According to r²SCAN+rVV10 shifted to the HSE06 gap, monoclinic C$_7$H$_3$KN$_2$O$_6$ (space group C2/c, no. 15) has a refractive index n at 24° from [100] (λ = 589 nm) of 1.46, a refractive index along the b axis at 589 nm of 1.96 and a refractive index at 21° from [001] at a wavelength of 589 nm of 1.98.
According to r²SCAN+rVV10 shifted to the HSE06 gap, triclinic C$_{16}$H$_{14}$N$_2$O$_4$Zn (space group P$\bar{1}$, no. 2) has an index of refraction at 589 nm along a principal axis tilted 10° from b of 1.61, a refractive index n at 19° from [100] (λ = 589 nm) of 1.68 and a refractive index at 31° from [001] at a wavelength of 589 nm of 1.83.
According to r²SCAN shifted to the HSE06 gap, orthorhombic Cd$_3$V$_2$O$_8$ (space group Cmce, no. 64) has a refractive index n along [100] at λ = 589 nm of 2.16, a refractive index along the b axis at 589 nm of 2.10 and a n$_c$(589 nm) of 2.13.
According to r²SCAN shifted to the HSE06 gap, rhombohedral double perovskite Ba$_2$BiTaO$_6$ has a RI at 589 nm (polarization ⊥ c) of 2.28 and a n$_c$(589 nm) of 2.26.
According to r²SCAN shifted to the HSE06 gap, rhombohedral Ag$_2$ZnSnCl$_6$ (space group R3, no. 146) has a RI at 589 nm (polarization ⊥ c) of 2.12 and a n$_c$(589 nm) of 2.10.
According to r²SCAN shifted to the HSE06 gap + spin-orbit coupling, ThTl2I4Br2 (space group C2/m) has a refractive index n at 21° from [100] (λ = 589 nm) of 2.24, a refractive index along the b axis at 589 nm of 2.29 and a refractive index at 15° from [001] at a wavelength of 589 nm of 2.33.
At the r²SCAN+rVV10 shifted to the HSE06 gap level, hexagonal Sr$_5$P$_3$F (space group P6$_3$/mcm, no. 193) shows a RI at 589 nm (polarization ⊥ c) of 3.05 and a n$_c$(589 nm) of 3.07.
According to r²SCAN+rVV10 shifted to the HSE06 gap, tetragonal Cs$_2$RbNbTe$_4$ (space group I$\bar{4}$2m, no. 121) has a RI at 589 nm (polarization ⊥ c) of 2.87 and a n$_c$(589 nm) of 2.91.
According to r²SCAN shifted to the HSE06 gap, monoclinic NaHgCdF$_6$ (space group Pc, no. 7) has a 589 nm index of refraction with vibration direction approximately normal to (100) of 2.04, a refractive index at 5° from [001] at a wavelength of 589 nm of 2.52 and a refractive index along the b axis at 589 nm of 2.46.
According to r²SCAN shifted to the HSE06 gap, Eu6Mg7H26 (space group C2/m) has a refractive index at 10° from [001] at a wavelength of 589 nm of 2.48, a refractive index along the b axis at 589 nm of 2.52 and a refractive index n at 28° from [100] (λ = 589 nm) of 2.54.
At the r²SCAN shifted to the HSE06 gap level, orthorhombic Na$_2$CuP (space group Cmcm, no. 63) shows a refractive index n along [100] at λ = 589 nm of 2.71, a refractive index along the b axis at 589 nm of 3.73 and a n$_c$(589 nm) of 2.85.
At the r²SCAN+rVV10 shifted to the HSE06 gap level, triclinic C$_{13}$H$_{10}$AgF$_3$N$_4$O$_3$S (space group P$\bar{1}$, no. 2) shows an index of refraction at 589 nm along a principal axis tilted 44° from b of 1.56, a refractive index n at 33° from [100] (λ = 589 nm) of 1.81 and an index of refraction at 589 nm along a principal axis tilted 49° from b of 2.28.
At the r²SCAN+rVV10 shifted to the HSE06 gap level, CuI (space group P3m1) shows a RI at 589 nm (polarization ⊥ c) of 2.41 and a n$_c$(589 nm) of 2.49. As measured, CuI (F-43m) has a refractive index of 2.346 (at 589.3 nm) and a refractive index of 2.437 (at 488 nm).
At the r²SCAN+rVV10 shifted to the HSE06 gap level, triclinic C$_{15}$H$_{19}$ClN$_2$OS (space group P$\bar{1}$, no. 2) shows a refractive index n at 22° from [100] (λ = 589 nm) of 1.71, an index of refraction at 589 nm along a principal axis tilted 18° from b of 1.78 and a refractive index at 44° from [001] at a wavelength of 589 nm of 1.89.
At the r²SCAN+rVV10 shifted to the HSE06 gap level, tetragonal Cs$_2$TcBr$_5$Cl (space group I4mm, no. 107) shows a RI at 589 nm (polarization ⊥ c) of 2.16 and a n$_c$(589 nm) of 2.08.
According to r²SCAN shifted to the HSE06 gap, tetragonal Hf$_3$SiO$_8$ (space group I$\bar{4}$2m, no. 121) has a RI at 589 nm (polarization ⊥ c) of 2.06 and a n$_c$(589 nm) of 2.00.
At the r²SCAN shifted to the HSE06 gap level, rhombohedral Na$_4$Y$_3$CrS$_8$ (space group R$\bar{3}$m, no. 166) shows a RI at 589 nm (polarization ⊥ c) of 2.51 and a n$_c$(589 nm) of 2.31.
According to r²SCAN+U shifted to the HSE06 gap, orthorhombic Ce$_2$SiO$_4$Te (space group Pbcm, no. 57) has a refractive index n along [100] at λ = 589 nm of 2.38, a refractive index along the b axis at 589 nm of 2.35 and a n$_c$(589 nm) of 2.32.
At the r²SCAN+U+rVV10 shifted to the HSE06 gap level, HgMnTc2O8 (space group P-3m1) shows a RI at 589 nm (polarization ⊥ c) of 3.22 and a n$_c$(589 nm) of 3.02.
At the r²SCAN shifted to the HSE06 gap level, PmNpO4 (space group P4/mbm) shows a RI at 589 nm (polarization ⊥ c) of 2.24 and a n$_c$(589 nm) of 2.21.
At the r²SCAN+U+rVV10 shifted to the HSE06 gap level, (NH4)2Mn(SO4)F3 (space group P21/c) shows a refractive index n at 28° from [100] (λ = 589 nm) of 1.52, a refractive index at 30° from [001] at a wavelength of 589 nm of 1.56 and a refractive index along the b axis at 589 nm of 1.58.
According to r²SCAN+rVV10 shifted to the HSE06 gap, orthorhombic LaBiSe$_3$ (space group Cmcm, no. 63) has a refractive index n along [100] at λ = 589 nm of 4.27, a refractive index along the b axis at 589 nm of 4.14 and a n$_c$(589 nm) of 3.90.
At the r²SCAN+U shifted to the HSE06 gap level, LiSrCeCl6 (space group P-31c) shows a RI at 589 nm (polarization ⊥ c) of 1.64 and a n$_c$(589 nm) of 1.62.
According to r²SCAN+U shifted to the HSE06 gap, monoclinic CaFeZrNbO$_7$ (space group Cc, no. 9) has a refractive index n at 7° from [100] (λ = 589 nm) of 2.16, a refractive index along the b axis at 589 nm of 2.21 and a refractive index n for 589 nm light polarised almost normal to the a–b plane of 2.24.
At the r²SCAN+rVV10 shifted to the HSE06 gap level, C10H8CoN6O4S2 (space group P-1) shows a refractive index n at 29° from [100] (λ = 589 nm) of 1.97, an index of refraction at 589 nm along a principal axis tilted 59° from b of 2.01 and a refractive index at 38° from [001] at a wavelength of 589 nm of 2.67.
At the r²SCAN+U+rVV10 shifted to the HSE06 gap level, CsNiMnCl6 (space group C2) shows a refractive index n at 37° from [100] (λ = 589 nm) of 1.70, a refractive index at 39° from [001] at a wavelength of 589 nm of 1.97 and a refractive index along the b axis at 589 nm of 2.22.
According to r²SCAN+U shifted to the HSE06 gap, monoclinic K$_2$Fe$_2$NpO$_6$ (space group Cm, no. 8) has a n(589 nm, E ⊥ ab) of 1.95, an index of refraction at 589 nm along a principal axis tilted 8° from b of 2.53 and a refractive index n at 8° from [100] (λ = 589 nm) of 2.70.
At the r²SCAN+rVV10 shifted to the HSE06 gap level, C11H16N2O2S (space group P-1) shows a refractive index n at 62° from [100] (λ = 589 nm) of 1.62, a refractive index at 24° from [001] at a wavelength of 589 nm of 1.79 and a refractive index n at 33° from [100] (λ = 589 nm) of 1.86.
According to r²SCAN shifted to the HSE06 gap, monoclinic BaCu(SeO$_3$)$_2$ (space group P2$_1$/c, no. 14) has a 589 nm index of refraction with vibration direction approximately normal to (100) of 1.84, a refractive index at 4° from [001] at a wavelength of 589 nm of 1.86 and a refractive index along the b axis at 589 nm of 1.87.
At the r²SCAN+rVV10 shifted to the HSE06 gap level, orthorhombic Ba(OH)$_2$·H$_2$O (space group Pmc2$_1$, no. 26) shows a refractive index n along [100] at λ = 589 nm of 1.67, a refractive index along the b axis at 589 nm of 1.64 and a n$_c$(589 nm) of 1.63.
At the r²SCAN+rVV10 shifted to the HSE06 gap level, monoclinic C$_{12}$H$_{12}$O$_6$P$_2$Pb (space group C2/c, no. 15) shows a refractive index at 12° from [001] at a wavelength of 589 nm of 1.73, a refractive index along the b axis at 589 nm of 1.80 and a refractive index n at 23° from [100] (λ = 589 nm) of 1.92.
According to r²SCAN shifted to the HSE06 gap, hexagonal Y$_3$MnGaS$_7$ (space group P6$_3$, no. 173) has a RI at 589 nm (polarization ⊥ c) of 2.61 and a n$_c$(589 nm) of 2.69.